Calculated properties

- NiAs-type BeTe: DFT (PBEsol) density ρ 6.066 g/cm3, ⟨dNN⟩ 2.655 Å, unit-cell parameter a 3.809 Å, lattice constant c 5.952 Å, closest interatomic contact involving beryllium 2.655 Å; vs experiment: BeTe (zincblende, F-43m): density = 5.09 g/cm³ (calculated (X-ray) density)
- rock-salt InN in Fm-3m: DFT (PBEsol) density ρ 8.560 g/cm3, unit-cell parameter a 4.641 Å; vs experiment: InN (hexagonal, P63mc): density = 6.88 g/cm³ (298 K)
- PbTeO3 in P21/m, monoclinic: DFT (PBEsol) density ρ 7.467 g/cm3, unit-cell parameter a 4.298 Å, unit-cell edge length b 5.655 Å, lattice constant c 7.019 Å, lattice angle β of the conventional cell 93.75 deg, ⟨d⟩ from the Pb site to its 7 NNs 2.656 Å; vs experiment: PbTeO3 (tetragonal): density = 7.54 g/cm³ (calculated from X-ray cell)
- BiCd2Cl in R3m, rhombohedral: DFT (PBE) density ρ 5.319 g/cm3, ⟨dNN⟩ 2.849 Å, unit-cell parameter a 4.888 Å, ⟨d⟩ from the Cd site to its 4 NNs 2.905 Å
- ordered InSe0.5S0.5 in P3m1, trigonal, P3m1 ordering, 33% unlike pairs: PBE+D3(BJ) density ρ 5.098 g/cm3, ⟨dNN⟩ 2.598 Å, unit-cell parameter a 3.958 Å, lattice constant c 32.71 Å
- MnFePd2 in P4/mmm: DFT (PBE) (remark: not the ground state) density ρ 9.297 g/cm3, ⟨dNN⟩ 2.702 Å, unit-cell parameter a 3.972 Å, lattice constant c 3.664 Å, ⟨d⟩ from the Pd site to its 12 NNs 2.737 Å
- Ga5PAs3Sb in Cm: DFT (r2SCAN) density ρ 5.166 g/cm3, ⟨dNN⟩ 2.438 Å, unit-cell parameter a 13.39 Å, unit-cell edge length b 4.046 Å, lattice constant c 9.901 Å, lattice angle β of the conventional cell 119.5 deg
- ZrMgN2 in Ima2, orthorhombic: DFT (PBEsol) density ρ 3.453 g/cm3, ⟨dNN⟩ 2.026 Å, unit-cell parameter a 5.884 Å, unit-cell edge length b 8.159 Å, lattice constant c 5.752 Å, ⟨d⟩ from the Mg site to its 3 NNs 2.060 Å
- SiSSe in P3m1, trigonal: PBE+D3(BJ) density ρ 3.985 g/cm3, ⟨dNN⟩ 2.375 Å, unit-cell parameter a 3.376 Å, lattice constant c 5.874 Å, ⟨d⟩ from the Si site to its 6 NNs 2.389 Å; vs experiment: SiSSe (phase not stated): density = 2.63 g/cm³ (orthorhombic, shock-synthesised)
- tetragonal HfO2: DFT (r2SCAN) density ρ 10.50 g/cm3, unit-cell parameter a 3.577 Å, lattice constant c 5.203 Å, ⟨d⟩ from the Hf site to its 4 NNs 2.059 Å; vs experiment: HfO2 (phase not stated): density = 10.2 g/cm³
- orthorhombic ZnGeN2 in Pna21, orthorhombic: DFT (PBE) density ρ 5.869 g/cm3, ⟨dNN⟩ 1.919 Å, unit-cell parameter a 5.511 Å, unit-cell edge length b 6.496 Å, lattice constant c 5.249 Å, ⟨d⟩ from the Ge site to its 4 NNs 1.882 Å; vs experiment: a = 5.454, b = 6.441, c = 5.194 Å (diffraction, on the paper's own axes)
- Ag5Pt in P-3m1, trigonal: DFT (PBEsol) density ρ 12.54 g/cm3, ⟨dNN⟩ 2.822 Å, unit-cell parameter a 2.822 Å, lattice constant c 14.10 Å, ⟨d⟩ from the Ag site to its 12 NNs 2.843 Å
- TlKTeCl6 in P42/mmc, tetragonal: DFT-LDA density ρ 4.164 g/cm3, ⟨dNN⟩ 2.725 Å, unit-cell parameter a 6.904 Å, lattice constant c 9.767 Å
- Cd3SnS4 in Pm-3m: DFT (r2SCAN) density ρ 5.712 g/cm3, ⟨dNN⟩ 2.769 Å, unit-cell parameter a 5.538 Å, ⟨d⟩ from the Sn site to its 3 NNs 2.769 Å
- SnCdSe2 in P-6m2, hexagonal: r²SCAN+rVV10 density ρ 4.760 g/cm3, ⟨dNN⟩ 2.662 Å, unit-cell parameter a 4.203 Å, lattice constant c 17.75 Å, mean first-shell distance ⟨R⟩ for the Se site 2.700 Å
- MgHgSeTe in R3m, rhombohedral: DFT (PBE) density ρ 5.615 g/cm3, ⟨dNN⟩ 2.721 Å, unit-cell parameter a 4.494 Å, lattice constant c 21.89 Å, ⟨d⟩ from the Mg site to its 4 NNs 2.712 Å
- Mn2CuAgIn8 in P422: DFT (PBE) density ρ 7.797 g/cm3, ⟨dNN⟩ 2.822 Å, unit-cell parameter a 6.681 Å, lattice constant c 5.725 Å, ⟨d⟩ from the Ag site to its 10 NNs 2.904 Å
- LaRu3Si2 in P6/mmm, started as P63/mcm: DFT (PBEsol) density ρ 8.417 g/cm3, ⟨dNN⟩ 2.558 Å, unit-cell parameter a 5.623 Å, lattice constant c 3.590 Å, closest interatomic contact involving ruthenium 2.420 Å; vs experiment: a = 5.676, c = 3.558 Å (powder XRD at room temperature)
- Cu7Ag2Cd3 in P-4m2, tetragonal: DFT (PBEsol) density ρ 9.733 g/cm3, ⟨dNN⟩ 2.661 Å, unit-cell parameter a 3.811 Å, lattice constant c 11.72 Å, ⟨d⟩ from the Cd site to its 12 NNs 2.718 Å
- LuReNiAl in F-43m, +3.6% biaxial strain in the (001) plane: DFT (PBEsol) density ρ 11.67 g/cm3, ⟨dNN⟩ 2.747 Å, shortest Al–neighbor distance in the first coordination shell 2.747 Å, distance from Al to its farthest first-shell neighbor 2.747 Å, lattice strain perpendicular to the (001) planes -3.868 %
- VIrO4 in P-421m, tetragonal: DFT (PBE) density ρ 8.120 g/cm3, ⟨dNN⟩ 1.904 Å, unit-cell parameter a 4.656 Å, lattice constant c 5.795 Å, ⟨d⟩ from the Ir site to its 6 NNs 2.036 Å
- GeMgO2 in P21/m, monoclinic: DFT (PBEsol) density ρ 3.981 g/cm3, ⟨dNN⟩ 1.927 Å, unit-cell parameter a 4.718 Å, unit-cell edge length b 3.155 Å, lattice constant c 7.311 Å, lattice angle β of the conventional cell 98.77 deg
- GeO2 in P63/mmc, hexagonal: DFT (PBE) density ρ 2.709 g/cm3, ⟨dNN⟩ 1.733 Å, unit-cell parameter a 5.661 Å, lattice constant c 9.243 Å, ⟨d⟩ from the Ge site to its 4 NNs 1.733 Å; vs experiment: GeO2 (amorphous): density = 3.65 g/cm³ (293 K)
- ordered Ta0.5Nb0.5P in P3m1, trigonal: DFT (r2SCAN) density ρ 7.063 g/cm3, ⟨dNN⟩ 2.408 Å, unit-cell parameter a 3.473 Å, lattice constant c 7.557 Å, ⟨d⟩ from the P site to its 4 NNs 2.424 Å
- NbScS4 in P-6m2, hexagonal: PBE+D3(BJ) density ρ 3.823 g/cm3, ⟨dNN⟩ 2.495 Å, unit-cell parameter a 3.516 Å, lattice constant c 10.79 Å, ⟨d⟩ from the Sc site to its 6 NNs 2.484 Å
- SnCe3 in Pm-3m, cubic: DFT-LDA density ρ 9.020 g/cm3, ⟨dNN⟩ 3.274 Å, unit-cell parameter a 4.630 Å, ⟨d⟩ from the Sn site to its 12 NNs 3.274 Å
- AlNiBi2O6 in P4/mmm, tetragonal: DFT (PBE) density ρ 9.014 g/cm3, ⟨dNN⟩ 2.052 Å, unit-cell parameter a 3.823 Å, lattice constant c 7.559 Å, ⟨d⟩ from the Ni site to its 6 NNs 1.901 Å
- GaInZn3O6 in R3m, rhombohedral: DFT (PBE) density ρ 5.849 g/cm3, ⟨dNN⟩ 2.003 Å, unit-cell parameter a 3.339 Å, lattice constant c 42.05 Å, ⟨d⟩ from the Ga site to its 5 NNs 1.956 Å
- TiCo in P4/nmm: DFT (PBEsol) density ρ 6.831 g/cm3, ⟨dNN⟩ 2.444 Å, unit-cell parameter a 3.005 Å, lattice constant c 5.749 Å, ⟨d⟩ from the Co site to its 9 NNs 2.547 Å
- ZrSi3C2Ge2 in P3m1, trigonal: rVV10 density ρ 4.564 g/cm3, ⟨dNN⟩ 2.137 Å, unit-cell parameter a 3.248 Å, lattice constant c 13.73 Å, mean first-shell distance ⟨R⟩ for the Zr site 2.282 Å
- W2Mo2Se7Te in P3m1, trigonal: PBE+D3(BJ) density ρ 8.443 g/cm3, ⟨dNN⟩ 2.550 Å, unit-cell parameter a 3.307 Å, lattice constant c 25.75 Å, ⟨d⟩ from the Mo site to its 6 NNs 2.534 Å
- NbSSe in P-6m2, hexagonal, P-6m2 ordering, 5% unlike pairs: PBE+D3(BJ) density ρ 5.843 g/cm3, ⟨dNN⟩ 2.516 Å, unit-cell parameter a 3.360 Å, lattice constant c 23.71 Å